* Al5Pd (space group I4/mcm), neutral interstitial nitrogen atom (N_i), 48-atom cell: MN15-L electronic DOS in a window of about ±0.4 eV centered on the Fermi energy 0.246 states/eV per atom
* InAlN2 (space group Pm): HSE calculated largest Eg near the Fermi energy 2.237 eV, calculated electronic gap between occupied and empty levels 2.237 eV [experiment: Al0.5In0.5N (alloy, wurtzite, P63mc): optical gap 2.56 eV (film, sputtered on sapphire, degenerate n-type 10^20-10^21 cm-3, Burstein-Moss shifted)]
* BeZnTe2 (space group P3m1), neutral Zn-on-Te antisite (next to 1 Be and 3 Zn), 36-atom cell, from the pure elements: LDA (remark: doubtful: it includes the strain energy of another functional's geometry) formation enthalpy 3.58 eV
* Ge2PdYZn (space group I-4m2), substitutional aluminum impurity at the germanium site (Al_Ge), 1 in 10: BEEF-vdW ΔE_sub -0.28 eV
* OPoSr2 (space group P4/nmm), (001) face, 9.5 Å film: rev-vdW-DF2 IP 4.50 eV
* RuBi2 (space group Pnnm): HISS (remark: doubtful) calculated energy band gap 0.57 eV
* B2BaRh2 (space group I4/mmm), neutral vacancy on the boron sublattice (V_B), 25-atom cell, from the pure elements: r²SCAN formation enthalpy 1.72 eV
* mercuric oxide (HgO) (space group C2): rev-vdW-DF2 atomic volume 16.6 Å3/atom [experiment: HgO (Imm2): volume 16.13 Å³/atom (diffraction)]